Simulation summary

PBE+D3 gives a substitutional bismuth impurity at the silicon site (site 1 of 2) in 4H-SiC (1 in every 16 substituted) a calculated largest spacing between adjacent energy levels near the Fermi level of 2.102 eV and a calculated occupied-unoccupied gap of 0.000 eV. As measured, undoped SiC (4H polytype, P63mc) has a band gap of 3.26 eV. vdW-DF-C09 gives a neutral tellurium vacancy (next to 3 Ge and 3 Sc) in Ge₂Sc₂Te₅ (space group P-3m1, no. 164) (36 atoms/cell) a calculated largest spacing between adjacent energy levels near the Fermi level of 0.436 eV and a calculated occupied-unoccupied gap of 0.436 eV. PBE predicts that a substitutional copper impurity at the nickel site in half-Heusler ZrNiSn (space group F-43m, no. 216) (25% Cu-doped) has a calculated largest spacing between adjacent energy levels near the Fermi level of 0.339 eV and a calculated occupied-unoccupied gap of 0.000 eV. Measurements on undoped ZrNiSn (half-Heusler, F-43m) find a band gap of 0.66 eV (single crystal, ARPES). PBE gives a neutral O vacancy (3-fold site) in a sheet of MgH4ZnO4 (20-atom cell) a calculated largest spacing between adjacent energy levels near the Fermi level of 2.589 eV and a calculated occupied-unoccupied gap of 2.589 eV. HSE06 gives HCdOCl (space group P6₃mc, no. 186) a calculated largest spacing between adjacent energy levels near the Fermi level of 4.039 eV and a calculated occupied-unoccupied gap of 4.039 eV. HSEsol gives the neutral selenium self-interstitial in Ba₃SSe₂ (space group P-6m2, no. 187) (36 atoms/cell) a calculated largest spacing between adjacent energy levels near the Fermi level of 2.324 eV and a calculated occupied-unoccupied gap of 2.324 eV. r²SCANh predicts that GeC (space group P3m1, no. 156) has a calculated largest spacing between adjacent energy levels near the Fermi level of 2.689 eV and a calculated occupied-unoccupied gap of 2.689 eV. PBE gives a two-dimensional (2D) nanosheet of Bi₂ScSbSe₂Te₄ a calculated largest spacing between adjacent energy levels near the Fermi level of 0.910 eV and a calculated occupied-unoccupied gap of 0.910 eV. HSE03 gives a substitutional aluminum impurity at the tin site in CsRbSnI₆ (cesium rubidium tin iodide) (space group F-43m, no. 216) (1 in every 4 substituted) a calculated largest spacing between adjacent energy levels near the Fermi level of 1.477 eV, a calculated occupied-unoccupied gap of 0.000 eV, a total magnetic moment per cell of 1.022 μB and a largest atomic spin magnetic moment of 0.081 μB. rev-vdW-DF2 gives a neutral selenium vacancy (next to 3 Ge and 3 Sb) in a sheet of Ge₂Sb₂Se₅ (36 atoms/cell) a calculated largest spacing between adjacent energy levels near the Fermi level of 0.231 eV and a calculated occupied-unoccupied gap of 0.000 eV. PBE gives a substitutional gold impurity at the zinc site in rutile ZnF₂ (space group P4₂/mnm, no. 136) (1 in every 8 substituted) (remark: doubtful) a calculated largest spacing between adjacent energy levels near the Fermi level of 0.832 eV. Measurements on undoped ZnF2 (P42/mnm) find a band gap of 7.0 eV. HSE06 predicts that a substitutional bromine impurity at the chlorine site in H₄MnO₂Cl₂ (space group C2/m, no. 12) (1 in every 8 substituted) (remark: not the ground state) has a calculated largest spacing between adjacent energy levels near the Fermi level of 4.965 eV, a calculated occupied-unoccupied gap of 4.965 eV, a total magnetic moment per cell of 20 μB and a largest atomic spin magnetic moment of 4.594 μB.